stannite Cu2CdSnSe4 in I-42m | PBE0 | theoretical least direct gap 1.30 eV [observed: band gap = 0.9 eV]
spinel ZnCo₂O₄ | HSEsol | theoretical least direct gap 3.96 eV [observed: ZnCo2O4 (Fd-3m): optical gap = 2.26 eV (film, optical transmission)]
spinel ZnGa₂O₄ in Fd3̄m, no. 227 | DFT-r2SCAN | theoretical least direct gap 3.38 eV
body-centered orthorhombic BeH₂ | HSE06+D3 | theoretical least direct gap 6.49 eV